Simulation summary

Sc2MgAl (Fm-3m) / r2SCAN meta-GGA / volume per atom 20.7 Å³ per atom
YNb3N4 (R-3m) / r2SCAN meta-GGA / volume per atom 11.5 Å³ per atom
Ce2Ir7 (R-3m) / DFT (PBE) / ρ 16.70 g/cm^3 / E_compound − E_competing phases 12 meV/atom / cohesive energy 7.20 eV atom⁻¹ / Fermi-level density of states 1.07 per eV per atom
LiFeMo2O8 (P-1) / r²SCAN+U / maximum local magnetic moment 3.99 Bohr magnetons / μ0M 0.00 T / energy of the lowest non-ferromagnetic order relative to the ferromagnetic state -8 meV per magnetic atom [expt.: ordered moment = 4.23 μB (for Fe, 1.5 K, neutron powder diffraction)]
Cs2TiF6 (Fm-3m) / HSE06 hybrid DFT / net spin moment 0.00 μB per atom
CaYFeTe4 (Pmm2) / HSE06 hybrid DFT / calculated energy band gap 0.00 eV
SrLuAgTe3 (Cmcm) / r2SCAN meta-GGA / net spin moment 0.00 μB per atom
LiCoSeCl (P4/nmm) / r²SCAN+rVV10 / volume per atom 18.0 Å³ per atom
CsMnTe2 (I-4m2) / DFT (PBE) / net spin moment 1.00 μB per atom
MnIrP (Pnma) / r²SCAN with spin-orbit coupling in second variation / orbital contribution μL to the moment of the most magnetic atom in r²SCAN 0.022 Bohr magnetons
Np2AsTe (P4/mmm) / DFT (PBE) / net spin moment 2.13 μB per atom
Rb2LiAlF6 (P-3m1) / HSE06 hybrid DFT / net spin moment 0.00 μB per atom
Tl3MnBr5 (C2/c), transition: Néel / r²SCAN+rVV10 fit to orders, mean field / MFA antiferromagnetic transition temperature T_N by energy-mapping analysis 35 K
BeHfO3 (R-3c) / PBE0 / volume per atom 10.5 Å³ per atom
Cr2ReO6 (P42/mnm) / PET-OMat, quasi-harmonic to first order, on a structure that the potential relaxed and DFT didn't / MLIP-predicted c-axis CTE at 300 K 0.2 ppm/K
CaBeSiO4 (P21/c) / r2SCAN meta-GGA / net spin moment 0.00 μB per atom
Y2CdO4 (Fd-3m) / r2SCAN meta-GGA / volume per atom 15.4 Å³ per atom
NaFeO2 (Pna21) / r²SCAN+rVV10 / ρ 3.47 g/cm^3 / E_compound − E_competing phases -51 meV/atom / cohesive energy 4.75 eV atom⁻¹ [expt.: density = 3.36 g/cm³ (β, orthorhombic, calculated from X-ray cell)]
CsCl-type MgPd / DFT (PBE) / volume per atom 16.2 Å³ per atom [expt.: volume = 15.19 Å³/atom (diffraction)]
Mn2Sb2O7 (Fd-3m) / r²SCAN+U / ρ 5.89 g/cm^3 / E_compound − E_competing phases 33 meV/atom
Li2TeO4 (Imma) / HSE06 hybrid DFT / calculated energy band gap 3.67 eV
Eu3SiO5 (P6_3mc) / r2SCAN meta-GGA / calculated min. direct gap 0.22 eV
TlAgS (Pnma), gap: HSE06, wavelength: 589, thickness: 500 / an independent-particle absorption spectrum (r²SCAN, shifted to HSE06's gap) / calculated absorption onset offset E_onset − Eg 0.24 eV / index of refraction at 589 nm 3.92 / optical anisotropy Δn (589 nm) 0.183
PoI2 (C2/m) / r²SCAN+rVV10 / formation energy from the elements -0.13 eV atom⁻¹
ZrO(CN2) (Imm2) / rev-vdW-DF2 / volume per atom 15.8 Å³ per atom
ZrOSe (R-3m) / r²SCAN+rVV10 / calculated min. direct gap 1.74 eV
NaLi2ScS3 (P3m1) / r2SCAN meta-GGA / volume per atom 18.9 Å³ per atom
CaZnNH (P3m1) / r2SCAN meta-GGA / volume per atom 12.7 Å³ per atom
RbBaGdH6 (Imm2) / r2SCAN meta-GGA / net spin moment 0.00 μB per atom
MgTa2S4 (Pnnm) / r2SCAN meta-GGA / formation energy from the elements -1.38 eV atom⁻¹
Sc4In2TeO12 (P1) / r2SCAN meta-GGA / modulus of rigidity (G) 77 GPa / Young's modulus 201 GPa
Fe6Rh9Sn5 (I-4) / DFT (PBE) / volume per atom 15.1 Å³ per atom